α-magnesium sulfate (-2.25% uniaxial strain along [010]) was studied in GGA-PBEsol (remark: doubtful), where its hole mass (harmonic mean over directions) equals 2.042 m_e. HfGeSi4N8 (I-4) was studied in GFN1-xTB (tight binding), where its mean electron mass equals 1.20 m_e. Within LAK, SnPb4Ge5 (I-4) is found to have a density of states within about 0.2 eV of the Fermi level of 0.117 states/eV per atom. ordered Cs<sub>0.5</sub>Rb<sub>0.5</sub>H (P4/mmm, tetragonal) was studied in vdW-DF-C09, where its elastic constant C13 equals -1.75 GPa, its elastic constant C33 equals 50.39 GPa, its elastic constant C44 equals 6.29 GPa, its Poisson's ratio (Hill average) equals 0.196, its longitudinal speed of sound in a polycrystal equals 2.900 km/s and its transverse speed of sound in a polycrystal equals 1.783 km/s. Within r2SCAN+D4, AlLaLu<sub>2</sub>O<sub>6</sub> (Pmn2<sub>1</sub>, orthorhombic) is found to have a computed smallest direct gap of 4.178 eV. Within GGA-PBE, AlC<sub>2</sub>ScZn (P-4m2, tetragonal) is found to have an energy of formation of 0.33 eV/atom. Cu<sub>2</sub>GaInO<sub>4</sub> (C2/m, monoclinic) (+2% uniaxial strain along [001], other dimensions held) was studied in PET-OMAD-S (machine-learned potential), where its energy relative to the unstrained cell equals 3.064 meV/atom and its uniaxial stress, positive in tension equals 3.868 GPa. Within r2SCAN meta-GGA, ordered Mg<sub>0.5</sub>Zn<sub>0.5</sub>O (Pmc2<sub>1</sub>, orthorhombic) (+2% uniaxial strain along [100]) (remark: without LO-TO splitting) is found to have a top optical phonon of 554 cm-1. SSeW (P-6m2, hexagonal) (-2% biaxial strain in the (0001) plane) was studied in LDA+SOC, where its hole mass (harmonic mean over directions) equals 0.592 m_e. NaMg4LaSb4 (P2/m) was studied in GGA-PBEsol, where its bulk modulus equals 41 GPa. Within rVV10, Ga4TeSeS2 (P3m1) is found to have a lowest optical phonon at the zone centre (negative if imaginary) of 20.58 cm⁻¹. Within DFT-LDA, BaTiO3 (Amm2) is found to have a volume of 12.4 Å³/atom. In the lab, it shows a volume of 12.85 Å³/atom (diffraction). CSTl<sub>2</sub>V (P-6m2, hexagonal) (spins alternating (0001) planes) was studied in DFT-LDA (remark: doubtful), where its density of states within about 0.4 eV of the Fermi level equals 0.586 states/eV per atom and its largest spin moment on one atom equals 0.000 μB. CdH<sub>2</sub>O<sub>2</sub> (P-3m1, trigonal) (-0.5% biaxial strain in the (0001) plane) was studied in PBE+D3(BJ), where its volume equals 9.9 Å³/atom. Experiment gives unstrained CdH2O2 (Cm) a volume of 9.85 Å³/atom (diffraction). Within r2SCAN meta-GGA, rock salt lithium chloride (remark: doubtful) is found to have a hole mass (harmonic mean over directions) of 1.170 m_e. Within EAM (force field), gold (Au) is found to have a longitudinal speed of sound in a polycrystal of 3.245 km/s, a transverse speed of sound in a polycrystal of 1.176 km/s and an elastic Debye temperature of 154.7 K. Measurements on it find a longitudinal speed of sound of 3.24 km/s (polycrystal, 295 K), a transverse speed of sound of 1200 m/s (293 K, hard drawn) and a Debye temperature of 170 K (approximate). Within BLYP, Ge<sub>2</sub>O<sub>6</sub>TiZr (Fm-3m, cubic) (remark: doubtful) is found to have a hole mass (harmonic mean over directions) of 1.671 m_e. Within GGA-PBE, C<sub>6</sub>Si<sub>5</sub>Sn (P3m1, trigonal) (-4.5% biaxial strain in the (0001) plane) is found to have a strain normal to the (0001) plane of 1.098 %. Within r2SCAN meta-GGA, ordered SrGa<sub>1.5</sub>Al<sub>2.5</sub> (P2, monoclinic) (remark: doubtful: it includes the strain energy of another functional's geometry) is found to have an energy of formation of -0.36 eV/atom. Within CHGNet 0.3.0 (machine-learned potential), GaInO<sub>3</sub> (R-3, rhombohedral) is found to have a volume of 11.6 Å³/atom. Measurements on GaInO3 (P63/mmc) find a volume of 11.42 Å³/atom (diffraction). ScP (Fm-3m) was studied in PET-OMat-S (machine-learned potential), where its shear modulus (Hill average) equals 59.37 GPa, its Young's modulus (Hill average) equals 146.4 GPa, its elastic constant C11 equals 207.6 GPa, its elastic constant C12 equals 33.13 GPa and its elastic constant C44 equals 45.69 GPa. Al<sub>4</sub>Cu<sub>3</sub>Ni (Pmmm, orthorhombic) was studied in GGA-PBEsol, where its bulk modulus equals 142 GPa. Co<sub>2</sub>Ga<sub>10</sub>HfSr (Pmmm, orthorhombic) was studied in GGA-PBE, where its energy of formation equals -0.30 eV/atom. Within PBE+U, BaCoNiO<sub>5</sub>Sr (Pmmm, orthorhombic) (at 6 GPa) (remark: doubtful: the cell isn't fully relaxed) is found to have a density of states within about 0.2 eV of the Fermi level of 0.605 states/eV per atom, a spin polarisation near the Fermi level of -64.34 % and a largest spin moment on one atom of 3.104 μB. Within PET-MAD-S 1.6 (machine-learned potential), C<sub>3</sub>Hf<sub>4</sub>N<sub>4</sub>Zr<sub>3</sub> (I4mm, tetragonal) (-2% uniaxial strain along [100]) is found to have an energy relative to the unstrained cell of 5.327 meV/atom and a uniaxial stress, positive in tension of -6.950 GPa. Within GGA-PBEsol, lead titanate (PbTiO<sub>3</sub>) (Pm-3m, cubic) (at 8 GPa) is found to have a lowest optical phonon at the zone centre (negative if imaginary) of -110.2 cm⁻¹. Within PET-OMat-S (machine-learned potential), AuCrS2 (P-3m1) is found to have an energy of formation of -0.22 eV/atom. BiBr<sub>9</sub>Cs<sub>3</sub>Sb (P3m1, trigonal) was studied in AM05, where its mean electron mass equals 0.37 m_e. Within PET-MAD-S 1.6 (machine-learned potential), hexagonal molybdenum phosphide is found to have an energy of formation of -0.69 eV/atom. Cr<sub>2</sub>MoN<sub>4</sub>W (P3m1, trigonal) (+0.8% biaxial strain in the (0001) plane) was studied in PET-OMAD-S (machine-learned potential), where its energy relative to the unstrained cell equals 2.273 meV/atom and its mean in-plane stress, positive in tension equals 5.020 GPa. Within r2SCAN meta-GGA, CoNi<sub>2</sub>RuSi<sub>8</sub> (P2/m, monoclinic) (-3% biaxial strain in the (001) plane) is found to have a volume of 12.9 Å³/atom. ordered ZnS<sub>0.5</sub>Se<sub>0.5</sub> (P3m1, trigonal) (+3% biaxial strain in the (0001) plane) was studied in GGA-PBEsol, where its energy relative to the unstrained cell equals 15.02 meV/atom and its mean in-plane stress, positive in tension equals 3.863 GPa.